At the HSE06 level, Sc2MgS4 thiospinel shows a computed band gap of 2.6 eV. Experimentally, it has a band gap of 3.0 eV (powder, 300 K, optical). According to PBE0, ZrY2O5 in P2_1/c, monoclinic has a computed band gap of 6.3 eV. At the r2SCAN level, NiCoMg in Imma, orthorhombic shows a computed band gap of 0.0 eV. According to r2SCAN, AlFeB in Pmma, orthorhombic has a computed band gap of 0.0 eV. At the evGW0 level, Ag24S8BrF7 in R3, rhombohedral shows a computed band gap of 1.7 eV. According to HSE06, Mg2Si2As3P in C2, monoclinic has a computed band gap of 1.8 eV. According to HSE06, Sn2Ba3 in R-3, rhombohedral has a computed band gap of 0.0 eV. At the HSE06 level, Ca6SiO8 in Fm-3m, cubic shows a computed band gap of 4.3 eV. According to r2SCAN+rVV10, TlSe-type InTlSe2 has a computed band gap of 0.9 eV. Experimentally, it has a band gap of 1.21 eV (single crystal, indirect). At the r2SCAN+rVV10 level, Hf3Sr2O8 in C2/m, monoclinic shows a computed band gap of 4.8 eV. At the HSE06 level, Al2Ga4O9 in C2/m, monoclinic shows a computed band gap of 4.8 eV. At the r2SCAN+rVV10 level, RhAsS in P2_13, cubic shows a computed band gap of 1.4 eV. In experiments on RhAsS (phase not stated), the band gap is 1.2 eV. At the HSE06+D3 level, Tm2S3 in Pnma (remark: 4f levels left out) shows a computed band gap of 1.2 eV. As measured, Tm2S3 (cubic) has a band gap of 2.43 eV. At the r2SCAN level, RbCdBr3 in Pnma shows a computed band gap of 3.5 eV. According to r2SCAN+rVV10, Nb2TiZnO8 in P2, monoclinic has a computed band gap of 3.0 eV. According to r2SCANh, Ag4K2S3 in C2/m, monoclinic has a computed band gap of 0.9 eV. At the HSE06 level, In2SrAs2 in P6_3/mmc, hexagonal shows a computed band gap of 0.2 eV. According to HSE06, YNaTe4 in P4/nbm, tetragonal has a computed band gap of 0.6 eV. According to QSGW, In2GeSe in I-42d, tetragonal has a computed band gap of 0.5 eV. At the HSE06 level, Cd3Pt(H2PO3)8·4H2O in P1, triclinic shows a computed band gap of 3.3 eV. According to r2SCAN, Pt15Sc16VO56 in R-3m has a computed band gap of 1.3 eV. According to r2SCANh, CoMo11Si24 in P1, triclinic has a computed band gap of 0.5 eV. At the HSE06 level, AlGa3P4 in I-42m, tetragonal shows a computed band gap of 2.3 eV. At the r2SCAN level, TaZrNa3Si3O12 in Cc, monoclinic shows a computed band gap of 4.4 eV.